Calculated properties

The (010) surface of MnP-type PdGe (Pnma) (3.6 Å film) was studied in r2SCAN+rVV10, where its work function Φ equals 4.95 eV.
the Pd (111) surface (17.9 Å film) was studied in rSCAN, where its work function Φ equals 5.34 eV. In the lab, it shows a work function of 5.55 eV ((111) face).
Scandium-site silicon in a sheet of ScTeCl (under +1% of biaxial strain in its plane, 25% Si) was studied in hybrid DFT (HSE06) (remark: doubtful: the run may have ended in a false, metastable or unconverged electronic or spin state), where its work function Φ equals 4.99 eV.
Within rev-vdW-DF2, the D019 WIr₃ (0001) surface (6.6 Å film) is found to have a work function Φ of 5.70 eV.
Within r2SCAN+rVV10, the LiRh₂As (110) surface (Fm3̄m) (8.3 Å film) is found to have a work function Φ of 4.12 eV.
Within DFT (PBEsol), the Sn₂SbBr (112̄0) surface (P6̄m2) (6.4 Å film) is found to have a work function Φ of 4.66 eV.
Within DFT (PBE), the CdI2-type PdTe₂ (101̄0) surface (10.6 Å film) is found to have a work function Φ of 4.84 eV.
Within r2SCAN+SOC, the (10-10) surface of LiPt2Sn (P63/mmc) (3.9 Å film) is found to have a work function Φ of 4.54 eV.
A (001) film of TiC (about 13 Å thick) was studied in DFT (r2SCAN), where its work function Φ equals 4.58 eV.
Within PBE+D3(BJ), a sheet of HfZrSe₂Te₂ (C2/m) (1 layer) is found to have a work function Φ of 4.91 eV.
A sheet of Bi2Te3-type In₂Te₃ (1 layer) was studied in DFT (PBE), where its work function Φ equals 5.31 eV.
Within DFT (PBE), the (001) surface of FeSi-type RuSi (P213) (9.5 Å film) is found to have a work function Φ of 4.60 eV.
the Ge₇C (010) surface (Cm) (9.5 Å film) was studied in DFT (PBEsol), where its work function Φ equals 4.50 eV.
the NbC (110) surface (F4̄3m) (10.2 Å film) was studied in DFT-LDA, where its work function Φ equals 4.23 eV. In the lab, NbC (Fm-3m) shows a work function of 4.02 eV (298 K).
A (111) film of Ni₃Ga (about 8 Å thick) was studied in DFT (PBEsol), where its work function Φ equals 4.92 eV.
Within PW91, the (11-20) surface of BaSi2 (P6/mmm) (6.2 Å film) is found to have a work function Φ of 3.25 eV.
the TiN (110) surface (9.0 Å film) was studied in BLYP, where its work function Φ equals 2.90 eV. In experiments on TiN (Fm-3m), the work function is 4.7 eV.
The (001) surface of GaAl2 (Immm) (8.7 Å film) was studied in DFT (PBE), where its work function Φ equals 3.97 eV.
the Ti₃Mo₄ (110) surface (C2/m) (8.5 Å film) was studied in optB88-vdW, where its work function Φ equals 4.53 eV.
Within DFT (PBEsol), the TaWMo₃ (010) surface (Cm) (6.7 Å film) is found to have a work function Φ of 4.80 eV.
Within DFT (PBEsol), the TiNbC₂ (110) surface (P4/mmm) (11.0 Å film) is found to have a work function Φ of 3.85 eV.
the CoAuAs₂S₂ (100) surface (P2₁) (17.6 Å film) was studied in DFT (PBEsol), where its work function Φ equals 4.73 eV.
the orthorhombic PtSi (010) surface (Pnma) (5.5 Å film) was studied in r2SCAN+rVV10, where its work function Φ equals 4.95 eV. In experiments on PtSi (Pnma), the work function is 5.4 eV (approximate mid-value of reported values).
Within DFT (PBE), the PrHg₂ (112̄0) surface (P6/mmm) (5.1 Å film) (remark: not the ground state) is found to have a work function Φ of 3.64 eV.